FeLiPO4 (Pnma) by PBE => lattice constant a 10.411 Å, lattice constant b 6.041 Å, lattice constant c 4.734 Å [measured: a = 10.316, b = 6.01, c = 4.699 Å (293 K, diffraction, on the paper's own axes)]
In2HgSe4 (I-4) by HSE06 => lattice constant a 5.959 Å, lattice constant c 11.699 Å [measured: a = 5.764, c = 11.8 Å]
Au2HfAl (Fm-3m) by r²SCAN => lattice constant a 6.570 Å [measured: a = 6.55 Å (Cu2AlMn type, from two-phase alloy of this nominal composition, X-ray powder diffraction)]
L21 GaVNi2 by LAK => lattice constant a 5.824 Å [measured: a = 5.806 Å (diffraction)]
delta-MoN (P6_3mc) by r²SCAN+D3 => lattice constant a 5.714 Å, lattice constant c 5.625 Å [measured: a = 5.725, c = 5.608 Å (hexagonal, N superlattice)]
thortveitite-type Mn2P2O7 (C2/m) by B3LYP => lattice constant a 6.701 Å, lattice constant b 8.646 Å, lattice constant c 4.603 Å, cell angle β 103.24 degrees [measured: a = 6.62, b = 8.578, c = 4.538 Å (powder, 296 K, X-ray diffraction, on the paper's own axes)]
cubic RbBH4 (F-43m) by HSE06 => lattice constant a 6.988 Å
cubic perovskite TiEuO3 by r²SCAN+rVV10 => lattice constant a 3.888 Å [measured: a = 3.897 Å (perovskite, cubic or pseudocubic cell)]